orthorhombic In3Na5O4 (Cmmm), at a pressure of 5 GPa by DFT-PBEsol → density of electronic states g(E) within roughly 0.4 eV on either side of the Fermi level 0.248 states/eV per atom
rhombohedral Cd2GeSiO6 (R3) by DFT-PBEsol → calculated minimum direct energy gap 2.121 eV
orthorhombic ordered Mg0.5Zn0.5O (Pmc21), -2% strain applied along the [100] axis by DFT-PBEsol → longest center-to-vertex distance in the O coordination polyhedron 1.980 Å, avg. transverse strain ε_T 0.722 %
InGaAl4N6 (Cm), -1.6% biaxial strain in the (100) plane by DFT-PBEsol → E(ε) − E(0) 6.386 meV atom⁻¹, direction-averaged in-plane stress σ_ip (positive for tension) -5.583 GPa
trigonal Ge2SbAlSe5 (P3m1), biaxial ε_∥ = -1.6%, (0001) plane by rev-vdW-DF2 → lattice parameter a 3.847 Å, lattice parameter c 16.11 Å, calculated density 5.540 g/cm³, mean NN distance 2.695 Å, shortest Ge–neighbor distance in the first coordination shell 2.726 Å, longest center-to-vertex distance in the Ge coordination polyhedron 2.852 Å
monoclinic In5AlP2As4 (Pm), biaxial ε_∥ = -2.4%, (001) plane by DFT-PBEsol → calculated bandgap 0.0 eV
monoclinic Au2Ag3In5Sn2 (Cm), biaxial ε_∥ = +2%, (001) plane by DFT-PBEsol → lattice parameter a 10.48 Å, cell length b 4.614 Å, lattice parameter c 11.47 Å, calculated density 9.643 g/cm³, mean NN distance 2.849 Å, shortest Sn–neighbor distance in the first coordination shell 2.890 Å
monoclinic HfTaNbN3 (P21/m) by PET-OMat-S (machine-learned potential) → heat of formation -1.3 eV/atom
Li2BiSbO6 (R3), +1.6% biaxial strain in the (0001) plane by DFT-PBEsol → out-of-plane strain ε_⊥ for the (0001) orientation -0.593 %
α-quartz-type FePO4 (P3121) by DFT-PBEsol (remark: not the ground state) → mean atomic volume 14 Å³/atom [observed: volume = 13.94 Å³/atom (diffraction)]
hexagonal Lu2GdNi6Al9 (P6/mmm) by PBE+U → lattice parameter a 8.975 Å, lattice parameter c 4.052 Å
Cu2Al2SbPCl2 (C2), -1.6% biaxial strain in the (100) plane by DFT-HSE06 → calculated minimum direct energy gap 2.237 eV
NbSe2Br2 (C2/m), +1.2% biaxial strain in the (001) plane by PBE+D3(BJ) → E(ε) − E(0) 2.353 meV atom⁻¹, direction-averaged in-plane stress σ_ip (positive for tension) 1.224 GPa
trigonal ordered ZnSe0.5S0.5 (P3m1), ordered P3m1 structure with 38% unlike-atom pairs by MACE-MPA-0 (machine-learned potential) → energy difference ΔE with respect to the P3m1 arrangement having 25% dissimilar-atom pairs 0.310 meV atom⁻¹
rhombohedral Li3BiS3 (R3c) by PET-MAD-S 1.6+D3(BJ) (machine-learned potential) → mean atomic volume 19 Å³/atom
monoclinic W2Mo2Se7Te (Cm), biaxial ε_∥ = +1.5%, (100) plane by r²SCAN+rVV10 → mean atomic volume 22 Å³/atom
K2NaCl3 (I4/mmm), -2% biaxial strain in the (001) plane by DFT-r2SCAN → electron band mass 0.45 m_0
KAg2CoO3 (Pnma) by PBE+U → maximum local spin moment 2.870 μ_B
orthorhombic CsPd2F5 (Imma), biaxial ε_∥ = +0.75%, (001) plane by DFT-PBE → lattice parameter a 6.424 Å, cell length b 8.158 Å, lattice parameter c 11.30 Å, calculated density 4.944 g/cm³, mean NN distance 2.205 Å, shortest Cs–neighbor distance in the first coordination shell 3.132 Å [observed: CsPd2F5 (Imma): a = 6.473, b = 7.853, c = 10.718 Å (diffraction, on the paper's own axes)]
Cu2InAlO4 (P-3m1), -1.5% uniaxial strain along [0001], other dimensions held by MACE-MPA-0 (machine-learned potential) → E(ε) − E(0) 3.421 meV atom⁻¹, uniaxial stress (tension positive) -6.103 GPa
hcp Au by DFT-r2SCAN → density of electronic states g(E) within roughly 0.2 eV on either side of the Fermi level 0.281 states/eV per atom, Fermi velocity averaged over the Fermi surface 13.95 10⁵ m/s
ScNbO4 (P-4m2) by PET-OMat-S (machine-learned potential) → mean atomic volume 11 Å³/atom
hexagonal SnSSe (P63mc), biaxial ε_∥ = +1.5%, (0001) plane by PBE+D3 → min. optical phonon freq. at Γ (imag. as negative) 23.67 cm-1
orthorhombic Ca2SrTi3O9 (Cmmm), at a pressure of 4 GPa by PW91 → calculated bandgap 1.9 eV